DFT results

Within PBEsol, a scheelite-type calcium molybdate(001) slab (d_slab = 11.3 Å) is found to have an ionisation energy of 7.40 eV. Hf2TiVO8 in No. 2 was studied in PBEsol, where its density ρ equals 7.210 g/cm3, its average nearest-neighbour interatomic distance equals 1.950 Å, its cell parameter a equals 4.713 Å, its cell parameter along the b axis equals 5.564 Å, its unit cell dimension c equals 5.583 Å and its average distance from Ti to its 6 nearest neighbors equals 1.970 Å. Within PBE+D3, an ordered Ge0.5Si0.5O2(010) slab in No. 7 (d_slab = 5.1 Å) is found to have a calculated energy gap of 4.24 eV. a HfSnO4(100) slab in No. 65 (d_slab = 10.1 Å) was studied in PBEsol, where its electron affinity equals 6.13 eV. The neutral O self-interstitial (O_i) in TiVP4O14 in No. 1 (40-atom host supercell) was studied in PBE, where its greatest distance moved by any host atom equals 0.851 Å. A sheet of ZrSn3Se8 in P-3m1 (2 layers) was studied in PBE+D3(BJ), where its electron affinity equals 5.69 eV. a FeNi2(110) slab in No. 139 (d_slab = 8.9 Å) was studied in PBE, where its N(E) within ~0.2 eV of EF equals 0.952 states/eV per atom and its largest atomic spin magnetic moment equals 3.002 Bohr magnetons. The neutral P vacancy (V_P) in ordered Ga0.5Al0.5P in No. 115 (32-atom host supercell) was studied in PBE, where its average nearest-neighbor outward relaxation at the defect site equals -0.181 Å and its greatest distance moved by any host atom equals 0.245 Å. The neutral Cl vacancy (V_Cl) in La2CCl in No. 166 (pure-element reservoirs, 28-atom supercell) was studied in PET-OMat-S (machine-learned potential), where its formation enthalpy equals 4.34 eV. A neutral H interstitial defect (H_i) in ReO3-type scandium fluoride (32-atom host supercell) was studied in vdW-DF-cx, where its total spin magnetic moment of the cell equals 1 Bohr magnetons and its largest atomic spin magnetic moment equals 0.915 Bohr magnetons. Within RPBE, HfTaZr2Fe8 in No. 156 is found to have a net magnetic moment μ of 0.92 Bohr magnetons per atom. Within PBE, ordered Sr0.5Ca0.5Mo0.5W0.5O4 in No. 82 is found to have a density ρ of 5.192 g/cm3, an average nearest-neighbour interatomic distance of 1.916 Å, a cell parameter a of 5.386 Å, a unit cell dimension c of 11.81 Å, an average distance from W to its 4 nearest neighbors of 1.799 Å and an average distance from Mo to its 4 nearest neighbors of 1.784 Å. Within PBE+D3(BJ), a 2D form of ordered BiSbTe0.5Se2.5 (remark: doubtful) is found to have an electron affinity of 5.19 eV. Experiment gives Si (Fd-3m) a volume of 20.02 Å³/atom (298 K, diffraction). Within SevenNet-0 (machine-learned potential), Si (silicon) is found to have a V/N of 20.4 Å3/atom. The (10-11) face of Li6TeO6 (lithium orthotellurate) in No. 148 (d_slab = 15.0 Å) was studied in PBE, where its electron affinity equals 2.24 eV. Within PBEsol, neutral Ti on the Zr site (Ti_Zr) (site 2 of 2) in ordered Hf0.2Zr0.4Ti0.4N in No. 8 (pure-element reservoirs, 30-atom supercell) is found to have a formation enthalpy of 0.14 eV. Ba2PtH6 in No. 64 was studied in HSE06, where its calculated min. direct gap equals 2.609 eV. A neutral O interstitial defect (O_i) in AlB2-type hafnium diboride in No. 191 (24-atom host supercell) was studied in r2SCAN, where its greatest distance moved by any host atom equals 0.180 Å. A neutral F interstitial defect (F_i) in MgO (magnesium oxide) (32-atom host supercell) was studied in PBE+D3(BJ), where its total spin magnetic moment of the cell equals 1 Bohr magnetons and its largest atomic spin magnetic moment equals 0.743 Bohr magnetons. ZrSc5VTe2 in No. 38 was studied in PET-MAD-S 1.6 (machine-learned potential), where its formation energy per atom equals -0.63 eV per atom. Within r²SCAN+D3(BJ)-ATM, the (100) surface of K4IrO4 in I4/m (15.6 Å film) (remark: doubtful: it includes the strain energy of another functional's geometry) is found to have a surface energy per unit area of 0.74 J/m^2. Within EAM (force field), a MgAg2(110) slab in No. 12 (d_slab = 5.9 Å) is found to have a surface energy per unit area of 0.81 J/m^2. A 2D form of BiVC2 in No. 156 (N = 2 layers) was studied in vdW-DF-cx, where its calculated energy gap equals 0.00 eV. The (110) surface of MgZnO2 in P4/mmm (6.4 Å film) was studied in PBE, where its average nearest-neighbour interatomic distance equals 2.133 Å, its slab thickness between the outermost nuclei equals 4.408 Å and its minimum interatomic distance equals 2.104 Å. Within PBEsol, the (100) face of MoAs2 (molybdenum diarsenide) in No. 139 (d_slab = 6.7 Å) is found to have an average nearest-neighbour interatomic distance of 2.566 Å, a slab thickness between the outermost nuclei of 5.145 Å and a minimum interatomic distance of 2.493 Å. Mo replacing W (Mo_W) in NbWSe4 in No. 164 (1 out of 6) was studied in PBE+D3(BJ), where its N(E) within ~0.4 eV of EF equals 0.386 states/eV per atom. Within PBEsol, a LaPd2Ge2(100) slab in No. 139 (d_slab = 4.3 Å) is found to have an average nearest-neighbour interatomic distance of 2.550 Å, a slab thickness between the outermost nuclei of 2.635 Å and a minimum interatomic distance of 2.473 Å. Ta2Pt2S5ClSe2 in P3m1 (far pair) was studied in SevenNet-l3i5 (machine-learned potential) (remark: doubtful: it includes the strain energy of another functional's geometry), where its defect–defect interaction energy (negative if attractive) equals -0.187 eV. Within PBE, the neutral S self-interstitial (S_i) in MnS (manganese sulfide) in No. 119 (in the manganese-rich limit, using a cell of 32 atoms) is found to have a formation enthalpy of 2.81 eV. Within PBE, the neutral Na vacancy (V_Na) in Na2PtO2 in No. 71 (35-atom supercell at -1.2% (001) epitaxial strain) is found to have an average nearest-neighbor outward relaxation at the defect site of 0.104 Å and a greatest distance moved by any host atom of 0.238 Å. The neutral Sb vacancy (V_Sb) in cubic Ti3Sb (32-atom host supercell) was studied in PBEsol (remark: doubtful: the average over energy may be far from the value at the Fermi level itself, and can even change the other way), where its N(E) within ~0.4 eV of EF equals 1.540 states/eV per atom. Within vdW-DF-cx, a 2D form of Pt3Se4Te2 in No. 156 (number of layers: 1) (remark: doubtful) is found to have a workfunction of 4.81 eV.